- NaZrPd<sub>6</sub> intermetallic [P4/mmm], (100) surface: r2SCAN meta-GGA work function 3.40 eV
- Hf9W4Se [P63/mmc], (11-20) surface: r2SCAN meta-GGA work function 3.34 eV
- Ra2As [P-3m1], (01-13) surface: r2SCAN+rVV10 work function 2.25 eV
- TaPt intermetallic [P4/nmm], (001) surface: r2SCAN meta-GGA work function 5.23 eV
- zirconium aluminum germanide ZrAl<sub>2</sub>Ge [Pmma], (101) surface: r2SCAN meta-GGA work function 4.36 eV
- nickel gallium germanide Ni<sub>3</sub>Ga<sub>3</sub>Ge<sub>2</sub> [R-3m], (10-11) surface, without spin polarization: r2SCAN meta-GGA work function 4.66 eV
- Zr2RhB6 [Pbam], (311) surface: r2SCAN meta-GGA work function 4.28 eV
- CaPd<sub>9</sub>Hg<sub>2</sub> intermetallic [Fmmm], (011) surface: r2SCAN meta-GGA work function 4.48 eV
- aluminum iridium oxide AlIr<sub>2</sub>O<sub>6</sub> [P2<sub>1</sub>/c], (100) surface: r2SCAN meta-GGA work function 5.34 eV
- Zr<sub>2</sub>O<sub>2</sub>Te(01-11) [P-3m1]: r2SCAN meta-GGA work function 3.65 eV
- scandium zirconium silicide Sc<sub>2</sub>Zr<sub>3</sub>Si<sub>3</sub> [P6<sub>3</sub>/mcm], (10-12) surface: r2SCAN meta-GGA work function 3.68 eV
- hafnium nickel germanide HfNiGe [Pnma], (112) surface, without spin polarization: r2SCAN meta-GGA work function 4.39 eV
- Ti<sub>4</sub>TaC<sub>3</sub>N<sub>2</sub>(110) [I4/mmm]: r2SCAN meta-GGA work function 3.34 eV
- Fe3Pd [Fm-3m], (210) surface: r2SCAN meta-GGA work function 4.15 eV
- Fe2Pd7 [C2/m], (001) surface: r2SCAN meta-GGA work function 4.68 eV
- TiIrGa<sub>5</sub> intermetallic [P4/mmm], (101) surface: r2SCAN meta-GGA work function 4.15 eV
- silver chromium tin telluride Ag<sub>4</sub>CrSn<sub>3</sub>Te<sub>8</sub> [R-3m], (11-20) surface: r2SCAN meta-GGA work function 4.79 eV
- actinium germanide AcGe<sub>3</sub> [P6<sub>3</sub>/mmc], (10-10) surface: r2SCAN meta-GGA work function 2.55 eV
- Mg<sub>3</sub>In<sub>3</sub>Bi intermetallic [Cmmm], (010) surface: r2SCAN+rVV10 work function 3.95 eV
- LaCoSi [P213], (210) surface, no spin: r2SCAN meta-GGA work function 3.36 eV [measured: LaCoSi (P4/nmm): work function = 2.7 eV]
- lanthanum tin telluride La<sub>2</sub>SnTe [R-3m], (10-17) surface: r2SCAN meta-GGA work function 3.76 eV
- molybdenum platinum nitride Mo<sub>2</sub>PtN [P6<sub>3</sub>/mmc], (21-30) surface: r2SCAN meta-GGA work function 4.37 eV
- Mo<sub>2</sub>Ge<sub>2</sub>C(0001) [P6<sub>3</sub>/mmc]: r2SCAN meta-GGA work function 5.66 eV
- uranium hafnium carbide U<sub>3</sub>Hf<sub>5</sub>C<sub>8</sub> [C2/m], (001) surface: r2SCAN meta-GGA work function 2.40 eV
- Ta5N6 [P63/mcm], (11-23) surface: r2SCAN meta-GGA work function 3.82 eV
- scandium nickel boride Sc<sub>3</sub>Ni<sub>7</sub>B<sub>2</sub> [P6<sub>3</sub>/mmc], (11-24) surface, without spin polarization: r2SCAN meta-GGA work function 4.07 eV
- ZrIrZn [Cmcm], (110) surface: DFT-LDA work function 3.76 eV
- CdIn<sub>4</sub>As<sub>4</sub>Te(001) [C2/m]: r2SCAN+rVV10 work function 6.20 eV
- Hf5BN4 [I4/m], (110) surface: r2SCAN meta-GGA work function 2.34 eV
- Ni<sub>2</sub>Ga<sub>2</sub>Al intermetallic [P-3m1], (11-20) surface, without spin polarization: DFT (PBEsol) work function 4.78 eV
- zirconium arsenide Zr<sub>2</sub>As [Pnnm], (100) surface: r2SCAN+rVV10 work function 4.34 eV
- telluropalladinite (Pd<sub>9</sub>Te<sub>4</sub>), (10-1) surface: RPBE work function 4.58 eV